Formula	Space group	Case	Method	Remark	Result	experiment
Nb2NAsO	P2/m	at 6 GPa	PBEsol	-	lattice constant a 5.183 Å; lattice constant b 2.854 Å; lattice constant c 6.340 Å; density 5.596 g/cm³; mean distance to the nearest neighbour 2.157 Å; shortest distance from N to its first shell of neighbours 2.027 Å	-
Ba2 Cl1 P1	R-3m, #166	uniaxially strained by -1.6% along [11-20]	HSE06@PBE	-	calculated smallest direct gap 1.742 eV	-
CoTi2Al	R3m	-	PBE	-	net moment 0.06 μB/atom	-
ordered Ge0.25Si0.75	P-6m2, #187	biaxially strained by -0.75% in the (11-20) plane	GFN1-xTB (tight binding)	-	volume 22.3 Å³/atom	-
GaAl2 intermetallic	I4/mmm, #139	uniaxially strained by -1.6% along [100]	PBEsol	-	calculated band gap 0.00 eV	-
indium gallium aluminum nitride (InGaAlN3)	I4mm, #107	-	SevenNet-0 (machine-learned potential)	-	volume 11.3 Å³/atom	-
CoIn3	P42/mnm	+1.5% biaxial strain in the (001) plane	SCAN	-	calculated band gap 0.00 eV	-
aluminum indium gallium oxide (AlIn2GaO6)	R3, #146	-	PBE	-	calculated smallest direct gap 2.587 eV	-
lead titanium ruthenium oxide (Pb2TiRuO6)	P4/mmm, #123	-	MACE-MPA-0 (machine-learned potential)	without LO-TO splitting	top optical phonon 621 cm-1	-
naquite (iron monosilicide)	-	under 8 GPa pressure	PET-OMAD-S (machine-learned potential)	without LO-TO splitting	top optical phonon 492 cm-1	FeSi (cubic, P213) at ambient pressure: highest zone-centre phonon 466 cm⁻¹ (single crystal, 20 K, infrared reflectivity with Kramers-Kronig analysis)
As1 Eu1 P1 Zn2	P3m1, #156	+1.2% [11-20]/[1-100] shear strain	PBE	-	net moment 1.40 μB/atom	-
L12-ordered Fe3Pt	-	-	MEAM (force field)	without LO-TO splitting	top optical phonon 230 cm-1	-